DFT results

| crystal | symmetry | case | theory | V/N [A^3/atom] | experiment |
|---|---|---|---|---|---|
| PbBiAsS5 | P-1 | - | SevenNet-0 (machine-learned potential) | 27 | - |
| C3Se8 | P-1 | under 1 GPa | rev-vdW-DF2 | 22 | - |
| Ga7AlTe8 | P3m1 | - | HSE06+D3(BJ) | 29 | - |
| Y4Au3Zn | P4/mmm | -1% biaxial strain parallel to (001) | r2SCAN+SOC | 23 | - |
| MgAuB4 | P6/mmm | - | MACE-MPA-0 (machine-learned potential) | 10 | - |
| C3H12GaN | R3m | under 6 GPa | rev-vdW-DF2 | 7 | C3H12GaN (R3m) at ambient pressure: volume = 9.78 Å³/atom (150 K, diffraction) |
| Cu5AgSe | P4/mmm | - | SG4 | 14 | - |
| Sc4STe5 | C2/m | - | PBEsol | 26 | - |
| Ni7AlGe2 | I4/mmm | - | r²SCAN | 12 | - |
| CdAsP | C2 | under 0.5 GPa | PET-OMAD-S (machine-learned potential) | 20 | - |
| Cu2HgSiS3Se | Cm | - | HSE06 | 20 | - |
| Ti4RuAu | P4/mmm | +2.4% uniaxial strain along [001] | r²SCAN | 16 | - |
| In4AlP4Sb | Imm2 | +3% biaxial strain parallel to (001) | r²SCAN | 27 | - |
| AlAsS2 | P2/c | - | r²SCAN | 20 | - |
| IrPtGe2Si2 | R-3m | -1.2% biaxial strain parallel to (0001) | MACE-MPA-0 (machine-learned potential) | 17 | - |
| C6H4BrNO | P21/c | under 6 GPa | HSE06+D3 | 10 | C6H4BrNO (P21/c) at ambient pressure: volume = 12.52 Å³/atom (290 K, diffraction) |